DFT results

PBE gives I4 K1 (No. 124) an atomic volume of 47.8 A^3/atom.

PBE gives As1 Hf1 Ir1 (No. 186) an atomic volume of 17.8 A^3/atom.

r²SCAN+rVV10 predicts that Au1 Ba1 Sb2 (No. 129) has an atomic volume of 30.1 A^3/atom.

r²SCAN+rVV10 predicts that Br2 Nb1 O2 (No. 2) has an atomic volume of 20.2 A^3/atom.

r²SCAN+rVV10 gives Ag3 S6 Sc2 Y1 (No. 162) an atomic volume of 19.7 A^3/atom.

r²SCAN gives SrOsB4 (Cmmm) an atomic volume of 11.0 A^3/atom.

HSE06 predicts that Nb1 O6 Sr2 Tl1 (No. 148) has an atomic volume of 13.9 A^3/atom.

r²SCAN gives Cl1 F3 Ge1 Rb1 (No. 8) an atomic volume of 20.5 A^3/atom.

r²SCAN gives Ge1 Ni1 S1 (No. 198) an atomic volume of 14.8 A^3/atom.

r²SCAN gives Mo1 P1 V2 (No. 131) an atomic volume of 12.9 A^3/atom.

r²SCAN predicts that Ca2 O6 Sn1 Ti1 (No. 146) has an atomic volume of 11.9 A^3/atom.

r²SCAN gives K3 O8 Sc1 V2 (No. 164) an atomic volume of 15.2 A^3/atom. When it is measured, the volume is 15.36 Å³/atom (293 K, diffraction).

r²SCAN predicts that Ge1 Mo1 (No. 198) has an atomic volume of 15.3 A^3/atom.

r²SCAN+D4 gives Bi2 Ir1 Rh1 Zr2 (No. 115) an atomic volume of 21.9 A^3/atom.

optB86b-vdW gives InTeI (P21/c) an atomic volume of 38.7 A^3/atom. Experiment gives it a volume of 38.96 Å³/atom (diffraction).

r²SCAN gives Cd1 Li2 Na1 Tl2 (No. 123) an atomic volume of 21.8 A^3/atom.

r²SCAN gives Au2 P2 Th1 (No. 141) an atomic volume of 22.0 A^3/atom.

PBEsol gives Ba1 F1 N3 (No. 194) an atomic volume of 19.1 A^3/atom.

r²SCAN+rVV10 gives Ag1 Cd1 Rb1 S2 (No. 14) an atomic volume of 24.4 A^3/atom.

r²SCAN predicts that B1 Bi2 O5 (No. 36) has an atomic volume of 12.8 A^3/atom.

r²SCAN+rVV10 gives Au1 Cs1 H4 (No. 140) an atomic volume of 18.6 A^3/atom.

r²SCAN+rVV10 predicts that NaAcSb2 (P21/m) has an atomic volume of 31.4 A^3/atom.

r²SCAN predicts that TlInPb2 (P4/mmm) has an atomic volume of 29.8 A^3/atom.

r²SCAN predicts that HfWC2 (P63/mmc) has an atomic volume of 11.2 A^3/atom.

r²SCAN predicts that Se6 Zn1 (No. 5) has an atomic volume of 25.5 A^3/atom.

r²SCAN predicts that Bi2 Hf6 Ru1 (No. 189) has an atomic volume of 21.8 A^3/atom.

r²SCAN predicts that Bi2 Cs1 Cu1 S4 (No. 63) has an atomic volume of 26.2 A^3/atom. Experimentally, Bi2 Cs1 Cu1 S4 (Cmc21) has a volume of 26.35 Å³/atom (diffraction).

r²SCAN predicts that MgHfF6 (R-3) has an atomic volume of 15.0 A^3/atom.

HSE06+D3 gives Br1 Sc1 Se1 (No. 63) an atomic volume of 27.0 A^3/atom.

r²SCAN+rVV10 gives Br1 O1 Tl1 (No. 59) an atomic volume of 22.9 A^3/atom.

r²SCAN predicts that chalcopyrite LiInTe2 has an atomic volume of 33.4 A^3/atom.

LDA gives Cu1 La1 Pd1 Si2 (No. 119) an atomic volume of 16.9 A^3/atom.